According to LDA, B8 ferrous oxide (P6_3/mmc) (+4.5% [11-20] uniaxial strain) has a density of electronic states g(E) within roughly 0.2 eV on either side of the Fermi level of 0.888 states/eV per atom, a mean magnitude of the group velocity on the Fermi surface of 1.863 10⁵ m/s and a largest atomic spin magnetic moment of 3.214 μB. In the lab, FeO (Fm-3m) shows an ordered moment of 4.03 μB (for Fe, for the composition Fe₀.₉₉O, at 8 K, by neutron diffraction, on a powder). According to GGA-PBE, K4AgAuBi2 (C2/m) (+1% isotropic strain within the (100) plane) has a mean atomic volume of 37.1 Å³ per atom. According to rigid-ion Morse (force field), Ba3SrO4 (Pm-3m) ([110]–[001] shear strain: +0.75%) has a strain energy Es of 0.067 meV per atom and a shearing stress of 0.143 GPa. According to GGA-PBEsol, Co3Cu2 (P-3m1) (+1.2% uniaxial strain along [0001]) has a density of electronic states g(E) within roughly 0.2 eV on either side of the Fermi level of 0.702 states/eV per atom, a spin polarization around the Fermi energy of -51.18 %, a largest atomic spin magnetic moment of 1.567 μB, a strain energy Es of 1.385 meV per atom and a uniaxial stress σ (positive in tension) of 3.642 GPa. At the Stillinger-Weber (force field) level, CdHgZn2S4 (P3m1) shows a polycrystalline shear modulus in the Voigt-Reuss-Hill approximation of 33.16 GPa, a Young's modulus (Voigt–Reuss–Hill average) of 87.77 GPa, a stiffness matrix element C11 of 134.2 GPa, a stiffness matrix element C12 of 59.72 GPa, a stiffness matrix element C13 of 56.53 GPa and a stiffness matrix element C33 of 131.9 GPa. At the GGA-PBEsol level, Al2NiAg (R3m) shows a density of electronic states g(E) within roughly 0.2 eV on either side of the Fermi level of 0.455 states/eV per atom, a mean magnitude of the group velocity on the Fermi surface of 5.561 10⁵ m/s, a ħω_p (directional average) of 6.127 eV, a ħω_p,ab of 5.943 eV, a c-axis Drude plasma frequency of 6.479 eV and a bulk resistivity × MFP, directional mean of 10.15 10⁻¹⁶ Ω m². According to r2SCAN+D3(BJ), hexagonal cadmium telluride (+1% isotropic strain within the (11-20) plane) has a computed band-gap energy of 1.20 eV. Experimentally, CdTe (P63mc) has a band gap of 1.47 eV (film, UV-Vis absorption). At the GGA-PBEsol level, SrCd4S5 (R-3m) (at 1.5 GPa) shows a dilatation ΔV/V of -1.866 %. According to Tersoff (force field), carbon (Fd-3m) (-1.5% [110] uniaxial strain) has a strain energy Es of 4.950 meV per atom and a uniaxial stress σ (positive in tension) of -18.84 GPa. According to WC, CuSeS (Pca2_1) has a mean atomic volume of 17.1 Å³ per atom. At the GGA-PBE level, cubic PTO (Pm-3m) shows a mean atomic volume of 12.5 Å³ per atom. As measured, PbTiO3 (P4mm) has a volume of 12.67 Å³/atom (158 K, diffraction). According to GW (G₀W₀@PBE), AlGa2P3 (I-4m2) ((001)-plane biaxial strain: +3%, cell clamped out of plane) has a computed direct band gap of 2.233 eV.